Calculated properties

When AlC₂GaMn₆ (space group Fm3̄m, no. 225) (ε_[111] = +1.6%, uniaxial) is calculated with optB88-vdW, the average DOS within approximately ±0.2 eV of the Fermi level is 0.781 states/eV per atom, the spin polarisation in the vicinity of the Fermi level is -39.96 % and the largest on-site spin moment is 1.348 μB.
We ran DFT-PBE on a 2D sheet of CuTe (strained +3% along both in-plane axes) and found that its average DOS within approximately ±0.2 eV of the Fermi level is 0.411 states/eV per atom and its mean in-plane 2D stress (positive = tensile) is 1.561 N/m.
When Ni₃Pt₃Sn₂ (space group P4̄m2, no. 115) is calculated with vdW-DF-cx (remark: doubtful), the average DOS within approximately ±0.2 eV of the Fermi level is 0.400 states/eV per atom.
When Ga₆WZr (space group C2/m, no. 12) (ε_biax = +1% in the (010) plane) is calculated with vdW-DF-cx, the average DOS within approximately ±0.2 eV of the Fermi level is 0.337 states/eV per atom.
When CTa (space group F4̄3m, no. 216) is calculated with MS2, the average DOS within approximately ±0.2 eV of the Fermi level is 0.346 states/eV per atom and the ⟨v_F⟩ is 7.154 10⁵ m/s.
When MoRu₉ (space group P6̄m2, no. 187) ((0001) in-plane biaxial strain of -1.5%, no out-of-plane cell relaxation) is calculated with DFT-r2SCAN, the average DOS within approximately ±0.2 eV of the Fermi level is 0.797 states/eV per atom, the strain-induced change in total energy is 15.85 meV atom⁻¹ and the half-trace of the in-plane stress tensor (compression negative) is -12.83 GPa.
Measurements on CrN (Fm-3m) find an ordered moment of 2.4 μB (for Cr, in the orthorhombic phase below the Néel point, by neutron diffraction). We ran WC on rock-salt CrN (space group Fm-3m) (remark: not the ground state) and found that its average DOS within approximately ±0.2 eV of the Fermi level is 1.259 states/eV per atom, its ⟨v_F⟩ is 2.154 10⁵ m/s, its spin polarisation in the vicinity of the Fermi level is 68.26 % and its largest on-site spin moment is 2.150 μB.
We ran DFT-r2SCAN on CrN₂Zr (space group P4/mmm, no. 123) and found that its average DOS within approximately ±0.2 eV of the Fermi level is 0.327 states/eV per atom, its ⟨v_F⟩ is 5.814 10⁵ m/s, its spin polarisation in the vicinity of the Fermi level is 42.45 %, its G_VRH is 154.6 GPa, its Young's modulus E in the Hill approximation is 380.6 GPa and its single-crystal elastic constant C11 is 450.4 GPa.